DFT results

ZrNbSb [Pnma]; r2SCAN meta-GGA; computed band gap with spin-orbit coupling: 0.00 eV
CaLaBi [I4/mmm]; r2SCAN+rVV10; computed band gap with spin-orbit coupling: 0.00 eV
Ag4Te2SeS5 [Amm2]; HSE06 hybrid DFT; computed band gap with spin-orbit coupling: 0.00 eV
CaPt2GaSi [P4/nmm]; r2SCAN meta-GGA; computed band gap with spin-orbit coupling: 0.00 eV
Y2PtIn3 [Pmm2]; r2SCAN meta-GGA; computed band gap with spin-orbit coupling: 0.00 eV
Ti2NiIr2CuAl2 [P-4m2]; r2SCAN meta-GGA; computed band gap with spin-orbit coupling: 0.00 eV
SrAu9Zn3 [C2/m]; r2SCAN meta-GGA; computed band gap with spin-orbit coupling: 0.00 eV
KCuMnTe3 [P21/m]; r2SCAN+rVV10; computed band gap with spin-orbit coupling: 0.00 eV
Ba2NiPt3Sb4 [P-4m2]; r2SCAN meta-GGA; computed band gap with spin-orbit coupling: 0.00 eV
Pd2Bi2Te [Cmc21]; HSE06 hybrid DFT; computed band gap with spin-orbit coupling: 0.00 eV
Sn2AsSe4 [Cc]; HSE06 hybrid DFT; computed band gap with spin-orbit coupling: 0.00 eV
Pt7ZnGe2Bi2 [I4/mmm]; HSE06 hybrid DFT; computed band gap with spin-orbit coupling: 0.00 eV
AuAlTe [C2/m]; HSE06 hybrid DFT; computed band gap with spin-orbit coupling: 0.00 eV
HgSn2Bi2 [C2/m]; HSE06 hybrid DFT; computed band gap with spin-orbit coupling: 0.00 eV
YMg2SnN [P4/mmm]; HSE06 hybrid DFT; computed band gap with spin-orbit coupling: 0.00 eV
Sr2PbGe2 [Cmmm]; r2SCAN meta-GGA; computed band gap with spin-orbit coupling: 0.00 eV
RuBi4 [P4/nbm]; r2SCAN+rVV10; computed band gap with spin-orbit coupling: 0.00 eV
TiTaNb [Fmm2]; r2SCAN meta-GGA; computed band gap with spin-orbit coupling: 0.00 eV
PaIrAl5 [P4/mmm]; r2SCAN meta-GGA; computed band gap with spin-orbit coupling: 0.00 eV
Sr4LaY3Te8 [R-3m]; HSE06 hybrid DFT; computed band gap with spin-orbit coupling: 0.00 eV
TiPd6Tl [P4/mmm]; r2SCAN meta-GGA; computed band gap with spin-orbit coupling: 0.00 eV
HfAu8Zn2 [C2/m]; r2SCAN meta-GGA; computed band gap with spin-orbit coupling: 0.00 eV
MgTi3Pt4 [Pmma]; r2SCAN meta-GGA; computed band gap with spin-orbit coupling: 0.00 eV
Sb4Te3 [R-3m]; HSE06 hybrid DFT; computed band gap with spin-orbit coupling: 0.12 eV
YPtAsO [P4/nmm]; HSE06 hybrid DFT; computed band gap with spin-orbit coupling: 0.00 eV
ScPdSb [P6_3mc]; HSE06 hybrid DFT; computed band gap with spin-orbit coupling: 0.00 eV; vs lab value: ScPdSb (F-43m): band gap 0.23 eV
Ca2TaNbN4 [P2/m]; r2SCAN meta-GGA; computed band gap with spin-orbit coupling: 0.00 eV
Ca2AuAl3 [P6_3/mmc]; r2SCAN meta-GGA; computed band gap with spin-orbit coupling: 0.00 eV
Mg3PtGa3Si2 [P-62m]; r2SCAN meta-GGA; computed band gap with spin-orbit coupling: 0.00 eV
PuTa4S8 [C2/m]; r2SCAN meta-GGA; computed band gap with spin-orbit coupling: 0.00 eV
GdIrSi [Pnma]; r2SCAN meta-GGA; computed band gap with spin-orbit coupling: 0.00 eV
Co3Pt [Pmm2]; r2SCAN meta-GGA; computed band gap with spin-orbit coupling: 0.00 eV